First-principles data

We ran TPSS on CoPt (space group P6_3/mmc) (spins ferromagnetic) and found that its electronic density of states near the Fermi level (within about 0.4 eV) is 1.056 states/eV per atom, its spin polarization around the Fermi energy is -64.15 % and its largest on-site spin moment is 1.891 Bohr magnetons. Measurements on CoPt (P4/mmm) find an ordered moment of 1.7 μB (for Co, on a powder). When In2GaAs2P5 (space group R3m) is calculated with GFN1-xTB (tight binding), the average volume per atom is 22.5 Å3/atom. We ran r2SCAN meta-GGA on Ge2ZrO6 (space group Immm) and found that its effective mass of electrons is 0.28 mₑ. When YbIn2Sb2 (space group P-3m1) is calculated with DFT (PBEsol) (remark: doubtful), the electronic density of states near the Fermi level (within about 0.2 eV) is 0.500 states/eV per atom. We ran DFT (PBE) on PbTi2SnS6 (space group P4/mmm) and found that its electronic density of states near the Fermi level (within about 0.2 eV) is 0.291 states/eV per atom. When a sheet of W2MoS3Se3 (+3.6% uniaxial strain in its plane, at right angles to a shortest lattice vector) is calculated with BLYP (remark: doubtful), the CBM depth below vacuum is 3.76 eV. We ran DFT-LDA on Sr2SnTiO6 (space group P4/mmm) (at 12 GPa) and found that its calculated E_g is 3.18 eV. We ran DFT (PBEsol) on delta-molybdenum mononitride (space group P6_3mc) (+3.6% uniaxial strain along [0001]) and found that its avg. transverse strain ε_T is -0.985 %. We ran DFT-LDA on ε-indium monoselenide (remark: doubtful: the gap is so narrow that the bands may be crossed or inverted) and found that its calculated E_g is 0.11 eV. In the lab, it shows a band gap of 1.31 eV (4 K, near-band-edge photoluminescence peak). When CoPtPdMn (space group Pmmm) is calculated with DFT (PBE) (remark: not the ground state), the formation energy from the elements is -0.14 eV atom⁻¹. When TaNbC2 (space group P-6) is calculated with AM05, the electronic density of states near the Fermi level (within about 0.4 eV) is 0.582 states/eV per atom. When hexagonal gallium(III) nitride is calculated with DFT (PBEsol), the bulk modulus K is 189 GPa. Experiment gives it a bulk modulus of 210 GPa (hexagonal, Voigt average of measured single-crystal stiffnesses). We ran DFT (PBEsol) on MgZnPI (space group P3m1) (remark: without LO-TO splitting) and found that its highest-frequency Γ mode without LO–TO splitting is 392 1/cm. We ran MACE-MPA-0 (machine-learned potential) on CrTi5ZrN7 (space group I4mm) and found that its formation energy from the elements is -1.54 eV atom⁻¹. We ran PBE+D3(BJ) on InGa2Al2Sb5 (space group Imm2) (-1% biaxial strain in the (100) plane) and found that its average volume per atom is 30.1 Å3/atom. We ran MACE-MPA-0 (machine-learned potential) on hexagonal indium(III) nitride (+0.5% biaxial strain in the (0001) plane) and found that its E_strained − E_unstrained is 0.560 meV atom⁻¹ and its average of the two in-plane principal stresses (tension taken as positive) is 1.102 GPa. When VNbO4 (space group I-4m2) is calculated with SCAN, the electronic density of states near the Fermi level (within about 0.2 eV) is 0.185 states/eV per atom and the largest on-site spin moment is 1.777 Bohr magnetons. When SnTiS4 (space group P3m1) (on the lattice of SnGeS4) is calculated with r2SCAN meta-GGA, the calculated direct gap E_g,dir is 0.808 eV. We ran DFT (PBEsol) on tungsten dinitride (space group Fd-3m) (+4.5% uniaxial strain along [001]) and found that its calculated E_g is 0.60 eV. When Sn3SiC4 (space group P-43m) (-1.6% biaxial strain in the (001) plane) is calculated with SevenNet-l3i5 (machine-learned potential), the E_strained − E_unstrained is 4.472 meV atom⁻¹ and the average of the two in-plane principal stresses (tension taken as positive) is -3.071 GPa. When a sheet of In4TeSe2S is calculated with r2SCAN meta-GGA (remark: doubtful), the CBM depth below vacuum is 4.14 eV. When RuNiGa2 (space group P4/mmm) is calculated with DFT-LDA (remark: without LO-TO splitting), the highest-frequency Γ mode without LO–TO splitting is 251 1/cm. We ran PET-MAD-S 1.6 (machine-learned potential) on Zr2PbSiO8 (space group I-4m2) (+2.4% uniaxial strain along [001]) and found that its E_strained − E_unstrained is 7.195 meV atom⁻¹ and its uniaxial stress (tension positive) is 7.622 GPa. We ran PBE+D3(BJ) on LiBiO2 (space group P-6m2) and found that its harmonic mean of the directional hole effective masses is 0.242 mₑ.